First-principles data

HSE06 hybrid DFT gives Cu4Sn2Se3STe2 (P1) a volume of 24.7 Å³/atom. PET-OMat-S (machine-learned potential) predicts that TiTa2W3N6 (P3m1, No. 156) has a volume of 10.5 Å³/atom. When unstrained ScN (Fm-3m) is measured, the volume is 11.46 Å³/atom (diffraction). HSEsol gives rock-salt ScN (+1.5% uniaxial deformation along [111]) a volume of 11.3 Å³/atom. SOGGA gives Sn4SSeTe2 (R3m, No. 160) a volume of 27.3 Å³/atom. vdW-DF2 gives Fe4AsP (Imma, No. 74) (remark: not the ground state) a volume of 13.4 Å³/atom. PET-MAD-S 1.6 (machine-learned potential) gives Hf4GaPC2 (P-6m2, No. 187) a volume of 15.6 Å³/atom. r2SCAN meta-GGA gives TaNiPtZn (F222, No. 22) a volume of 14.3 Å³/atom. r²SCAN+SOC gives Ti3Zn2Ga (P4/mmm, No. 123) (+0.75% (001) biaxial strain) a volume of 15.3 Å³/atom. Measurements on unstrained ZnO (P63mc) find a volume of 11.90 Å³/atom (293 K, diffraction). HSE06 hybrid DFT predicts that ZnO (-2.4% (10-10) biaxial strain) has a volume of 11.7 Å³/atom. r2SCAN meta-GGA gives Cd2SeS (P3m1) (3 + 3 superlattice) a volume of 27.1 Å³/atom. mBEEF predicts that Heusler TaCo2Al (-2.25% uniaxial deformation along [110]) has a volume of 12.6 Å³/atom. DFT (PBEsol) predicts that tetragonal BaNi2P4 has a volume of 17.2 Å³/atom. r2SCAN meta-GGA predicts that CsNa2I3 (P-3m1, No. 164) has a volume of 40.8 Å³/atom. DFT (PBEsol) predicts that RuWO5 (I4mm, No. 107) has a volume of 16.8 Å³/atom. PET-MAD-S 1.6 (machine-learned potential) predicts that Cd3BeS2Te2 (P3m1, No. 156) (P = 6 GPa) has a volume of 24.5 Å³/atom. rVV10 gives Ge2STe3 (Cm, No. 8) a volume of 32.9 Å³/atom. PET-OMAD-S (machine-learned potential) gives Cd5S2Se3 (R3m, No. 160) a volume of 26.7 Å³/atom. r2SCAN meta-GGA predicts that Ni2TaPO7 (Cm, No. 8) (remark: not the ground state) has a volume of 11.8 Å³/atom. OFR2 predicts that TiMoGe4 (Cmmm, No. 65) has a volume of 15.3 Å³/atom. optPBE-vdW gives PtRh3 (Cmmm, No. 65) a volume of 14.6 Å³/atom. DFT-LDA gives Sr2CP2ClBr (Cm) a volume of 26.1 Å³/atom. HSE06 hybrid DFT predicts that BaSrCuO2Se (I4/mmm, No. 139) (+1.5% (001) biaxial strain) has a volume of 19.4 Å³/atom. DFT (PBEsol) predicts that InAl4SbAs4 (R3m, No. 160) has a volume of 25.1 Å³/atom. r2SCAN meta-GGA gives YGe3 (Cmcm, No. 63) (+1% uniaxial deformation along [010]) a volume of 20.8 Å³/atom. r²SCAN+SOC gives Ir2In2B (Immm, No. 71) a volume of 15.9 Å³/atom. DFT (PBEsol) predicts that Mg2Ge2P3Bi (C2) has a volume of 24.3 Å³/atom. rSCAN gives NaGaSi (P6_3/mmc, No. 194) a volume of 22.9 Å³/atom. DFT (PBEsol) predicts that NiAuPb2 (P-3m1, No. 164) has a volume of 21.4 Å³/atom. DFT (PBEsol) predicts that K4OBrI (I4mm, No. 107) has a volume of 32.5 Å³/atom. DFT (PBEsol) predicts that InGaAl2P4 (P3m1) has a volume of 21.5 Å³/atom. DFT-LDA predicts that Li5AuCu4 (Cmmm) has a volume of 12.3 Å³/atom. DFT (PBEsol) gives K2Na2SeTe (P4mm, No. 99) a volume of 31.2 Å³/atom.